DFT results

When InAlP2 (space group I-42d) is calculated with evGW0 from r2SCAN, the evGW0 direct band gap is 2.64 eV. Experimentally, Al0.5In0.5P (alloy, F-43m) has a smallest direct gap of 2.61 eV (film, 6e+17 carriers per cm³, p-type cladding layer in laser structure, photoreflectance).
When KBiO₂ (space group No. 15) is calculated with evGW0 from r2SCAN, the evGW0 direct band gap is 3.60 eV.
We ran evGW0 from r2SCAN on LaZrTaO₆ (space group No. 33) and found that its evGW0 direct band gap is 6.48 eV.
When Cd₃(BO₃)₂ (space group No. 2) is calculated with evGW0 from r2SCAN, the evGW0 direct band gap is 4.51 eV.
We ran evGW0 from r2SCAN on ZnSc₂Se₄ (space group No. 227) and found that its evGW0 direct band gap is 1.72 eV. When ZnSc2Se4 (Fd-3m) is measured, the band gap is 1.35 eV (powder, diffuse reflectance).